B2 MoW (Pm-3m) by DFT-PBEsol → density ρ 14.96 g/cm³, mean nearest-neighbour distance 2.722 Å, mean nearest-neighbour (NN) distance of molybdenum for a coordination number of 8 2.722 Å, mean nearest-neighbour (NN) distance of tungsten for a coordination number of 8 2.722 Å
NaCl-type BaSe, -2% uniaxial deformation along [111] by LDA+SOC → mean atomic volume 33.9 Å³/atom; vs lab value: unstrained BaSe (Fm-3m): volume 35.94 Å³/atom (diffraction)